crystal, space group, case, functional, remark, result, expt.
MnVO4, P2_1/c, +0.8% biaxial strain parallel to (010), MACE-MPA-0 (machine-learned potential), -, strain energy 0.942 meV/atom; mean in-plane normal stress in the tension-positive convention 1.821 GPa, -
ordered HgS0.5Se0.5, P3m1, "under uniaxial strain of +2% in the [0001] direction, other dimensions fixed", r²SCAN, -, strain energy 2.835 meV/atom; applied uniaxial stress (σ > 0 for tension) 1.651 GPa, -
NiAl7, C2/m, -, MACE-MPA-0 (machine-learned potential), -, E_f -0.10 eV atom⁻¹, -
froodite (Bi2Pd), -, P-1 starting geometry, r2SCAN+rVV10, doubtful: it includes the strain energy of another functional's geometry, energy difference ΔE with respect to the C2/m phase -0.15 meV/atom, -
TlSbI4, Cmmm, -, revPBE+D3(BJ), -, CBM effective mass 0.28 m₀, -
Ga4Al3As7, Cm, "+2.4% biaxial strain in the (100) plane, other dimensions held", GFN1-xTB (tight binding), -, strain energy 10.65 meV/atom; mean in-plane normal stress in the tension-positive convention 2.903 GPa, -
Li2MnCoP2, P-4m2, +0.5% biaxial strain in the (001) plane, GGA-PBE, -, lowest q = 0 optical phonon frequency ν_opt (minus sign if imaginary) 229.6 1/cm, -
MgTe, F-43m, at 3 GPa, PBE+D3, -, volume 31.0 Å^3/atom, MgTe (P63mc) at ambient pressure: volume = 33.00 Å³/atom (diffraction)